Calculated properties

formula & symmetry & theory & elastic shear modulus [GPa] & elastic modulus [GPa] & lab value \\
\hline
Sr2Zn3As2O2 & I4/mmm, No. 139 & r2SCAN+rVV10 & 49 & 122 & - \\
TaVO5 & P4/n, No. 85 & r²SCAN & 56 & 125 & - \\
DyPtBi & F-43m, No. 216 & r²SCAN & 47 & 122 & - \\
AgSn2As3 & Cc, No. 9 & r2SCAN+rVV10 & 23 & 60 & - \\
Rb3OF & C2/c, No. 15 & r²SCAN & 6 & 15 & - \\
Cd2SiS4 & I-42m, No. 121 & r2SCAN+rVV10 & 15 & 39 & - \\
In3PS3 & P3m1, No. 156 & r2SCAN+rVV10 & 20 & 54 & - \\
Rb3As & P6_3/mmc, No. 194 & r²SCAN & 5 & 14 & - \\
ZrTa3N6 & Ia-3, No. 206 & r²SCAN & 108 & 287 & - \\
Zr3GeC2 & P6_3/mmc, No. 194 & r²SCAN & 116 & 284 & - \\
Mg2Al2Se5 & P-3m1, No. 164 & r2SCAN+rVV10 & 22 & 57 & - \\
Sr3PbO4 & Pmn2_1, No. 31 & r²SCAN & 45 & 115 & - \\
TiPtZn2 & Cmcm, No. 63 & r²SCAN & 37 & 103 & - \\
CaTiO3 & R3c & r²SCAN & 79 & 201 & CaTiO3 (Pnma): shear modulus = 106 GPa (ultrasonic interferometry) \\
Th6MnTl2 & P-62m, No. 189 & r²SCAN & 26 & 68 & - \\
Ni11Ge2Se4 & P4mm, No. 99 & r2SCAN+rVV10 & 49 & 124 & - \\
AgPtPS2 & Cmc2_1, No. 36 & r²SCAN & 34 & 93 & - \\
ZnHf6N4 & Cmcm, No. 63 & r²SCAN & 124 & 311 & - \\
Fe4Ni15Si & P4/mmm & r²SCAN & 107 & 275 & - \\
NaAg3TiSe4 & P-43m & r2SCAN+rVV10 & 7 & 21 & - \\
Ba7SrCu24O32 & Fmmm, No. 69 & r2SCAN+U & 41 & 108 & - \\
Ca2TiO4 & Fd-3m, No. 227 & r²SCAN & 64 & 166 & - \\
high-pressure clinoenstatite (MgSiO3) & - & r²SCAN & 84 & 205 & MgSiO3 (bridgmanite, Pnma): shear modulus = 184.2 GPa; MgSiO3 (phase not stated): Young's modulus = 90 GPa (ceramic) \\
CaY3Ti4O12 & Pm & r²SCAN & 88 & 229 & - \\
Ga4Al2O9 & P-3c1 & r2SCAN+rVV10 & 122 & 313 & - \\
MgSO3 & R-3, No. 148 & r²SCAN & 40 & 102 & - \\
Ba2GdInSe5 & Cmc2_1, No. 36 & r²SCAN & 21 & 53 & - \\
Ca6AuIn2 & P4_2/mnm, No. 136 & r²SCAN & 21 & 52 & - \\
wurtz-stannite Ag2CdSiS4 & - & r2SCAN+rVV10 & 15 & 42 & - \\
HfSi2O6 & P4_2/mnm, No. 136 & r²SCAN & 158 & 396 & - \\
NaNb3O8 & P21/c & r²SCAN & 57 & 144 & - \\
Ag2GeTe2S & Cmc2_1, No. 36 & r2SCAN+rVV10 & 13 & 35 & - \\